CuSn2Te3 (Immm) was studied in PET-OMat-S (machine-learned potential), where its enthalpy of formation equals -0.14 eV per atom.

Within r²SCAN, TiCoNi2Ge2 (P4mm) is found to have a density of states within about 0.2 eV of the Fermi energy of 0.455 states/eV per atom, a spin polarisation near the Fermi level of -8.81 % and a largest atomic spin magnetic moment of 1.774 Bohr magnetons.

AgAlScZn (F-43m) was studied in GGA-PBEsol, where its enthalpy of formation equals -0.36 eV per atom.

MgPb3SnTe5 (R-3m) (R3m order with 14% unlike pairs) was studied in GGA-PBEsol, where its average electron effective mass equals 0.23 mₑ.

Within GGA-PBEsol, Co3FeMnNi3 (C2/m) is found to have a density of states within about 0.2 eV of the Fermi energy of 1.219 states/eV per atom, a spin polarisation near the Fermi level of -8.72 %, a Hill shear modulus of 107.9 GPa, an E_Hill of 274.4 GPa, a largest atomic spin magnetic moment of 2.705 Bohr magnetons and a Voigt-Reuss-Hill Poisson ratio ν_VRH of 0.272.

Fe2In (P-3m1) (cell parameters taken from Fe2Al) was studied in revTPSS, where its density of states within about 0.2 eV of the Fermi energy equals 0.466 states/eV per atom, its average band velocity magnitude at EF equals 5.221 10⁵ m/s, its spin polarisation near the Fermi level equals -29.88 % and its largest atomic spin magnetic moment equals 2.260 Bohr magnetons.

Within HSE06+D3(BJ), As4BiSb3Se4 (Cm) is found to have a calculated band gap of 0.00 eV.

ordered In0.875Ga0.125Se0.625S0.375 (P3m1) (P = 4.5 GPa) was studied in HLE17, where its calculated lowest direct bandgap equals 0.962 eV.

La2MgO6Ti (R-3) was studied in MACE-MPA-0 (machine-learned potential), where its atomic volume equals 12.4 A^3/atom. In experiments on La2MgO6Ti (P21/c), the volume is 12.10 Å³/atom (diffraction).

Within HSE, Ga2La3Ni4 (C2/m) (+1.6% biaxial strain parallel to (100)) is found to have a calculated band gap of 0.00 eV.

MgO6SnY2 (P-6m2) was studied in HSE, where its atomic volume equals 13.3 A^3/atom.

Within GGA-PBEsol, Au5Mo (P2/m) (+1.6% biaxial strain parallel to (001)) is found to have a density of states within about 0.4 eV of the Fermi energy of 0.767 states/eV per atom, a largest atomic spin magnetic moment of 1.341 Bohr magnetons, an E(ε) − E(0) of 1.840 meV/atom and a half-trace of the in-plane stress tensor (compression negative) of 1.192 GPa.